Simulation summary

According to PET-MAD-S 1.6 (machine-learned potential), Hf2Zr3CN4 (space group R-3m) (-1% biaxial strain in the (0001) plane) has a volume of 12.0 Å³/atom.
At the PBEsol level, WV3C4 (space group P-3m1) shows a volume of 9.4 Å³/atom.
At the PET-MAD-S 1.6 (machine-learned potential) level, CuLi2F3 (space group I4/mmm) (remark: doubtful: it relaxed to a cell whose proportions differ from the given one's by over 8%) shows a volume of 9.6 Å³/atom.
At the r²SCAN level, Au2CuInSn4 (space group P2/m) (+1.5% uniaxial strain along [100]) shows a volume of 23.7 Å³/atom.
At the PBEsol level, Pb3ZrTi2O9 (space group Pm) shows a volume of 13.2 Å³/atom.
At the MACE-MPA-0 (machine-learned potential) level, MoNbN2 (space group P4/mmm) shows a volume of 10.8 Å³/atom.
At the PET-MAD-S 1.6 (machine-learned potential) level, Sc3InN4 (space group R-3m) (-0.8% biaxial strain in the (0001) plane) shows a volume of 11.4 Å³/atom.
According to PBEsol, ScInGa2O6 (space group R3) (-2.4% uniaxial strain along [1-100]) has a volume of 10.8 Å³/atom.
According to PET-MAD-S 1.6 (machine-learned potential), W3MoSi8 (space group Cmmm) (+0.5% biaxial strain in the (100) plane) has a volume of 13.4 Å³/atom.
According to PET-OMAD-S (machine-learned potential), Ir2GaSb (space group P-6m2) has a volume of 17.7 Å³/atom.
According to PBEsol, TiNbSi4 (space group Amm2) (-3% uniaxial strain along [001]) has a volume of 14.0 Å³/atom.
At the rVV10 level, ordered W0.25Mo0.75Te2 (space group Pmm2) (+2% biaxial strain in the (010) plane) shows a volume of 27.4 Å³/atom.
According to BLYP, wurtzite indium antimonide (space group P6_3mc) has a volume of 39.1 Å³/atom. When InSb (F-43m) is measured, the volume is 33.98 Å³/atom (diffraction).
At the PBE level, Sc5V2C7 (space group Cmmm) shows a volume of 12.3 Å³/atom.
According to SevenNet-0 (machine-learned potential), KCrAs2S7 (space group C2) (+2.4% biaxial strain in the (001) plane) has a volume of 27.8 Å³/atom.
According to LDA, SiSSe (space group P3m1) has a volume of 19.0 Å³/atom.